Simulation summary

According to r²SCAN+D3(BJ), C12H12Br2Cl2AuN2 [P-1] has a volume per atom of 12 Å³ per atom.
According to PET-OMat-S (machine-learned potential), TaCo2Al5 [I4/mmm] (at 1.5 GPa) has a volume per atom of 14 Å³ per atom.
According to PET-OMat-S (machine-learned potential), Zr2NiSi2 [Immm] has a volume per atom of 16 Å³ per atom.
At the r2SCAN level, LiAlSe2 [I-42d] (-0.8% uniaxial strain along [100]) shows a volume per atom of 23 Å³ per atom.
According to vdW-DF-cx, beta-HgS [F-43m] has a volume per atom of 26 Å³ per atom. When it is measured, the volume is 25.05 Å³/atom (diffraction).
At the PBEsol level, Nb5Pb [Cmmm] (+1% biaxial strain in the (010) plane) shows a volume per atom of 19 Å³ per atom.
According to MACE-MPA-0 (machine-learned potential), Mg3Cu3P4 [P-43m] has a volume per atom of 18 Å³ per atom.
According to r2SCAN, Sc2GaAl2N5 [I-4m2] has a volume per atom of 12 Å³ per atom.
At the PBEsol level, Al8C2S7O [Cm] (+0.75% biaxial strain in the (010) plane) shows a volume per atom of 19 Å³ per atom.
At the PET-OMat-S (machine-learned potential) level, YCuSi [P4/nmm] shows a volume per atom of 18 Å³ per atom. When YCuSi (P63/mmc) is measured, the volume is 18.49 Å³/atom (diffraction).
At the optB88-vdW level, NbSnPtS6 [R3] shows a volume per atom of 22 Å³ per atom.
According to SevenNet-0 (machine-learned potential), Hf4Pt3Pd [Pm] has a volume per atom of 19 Å³ per atom.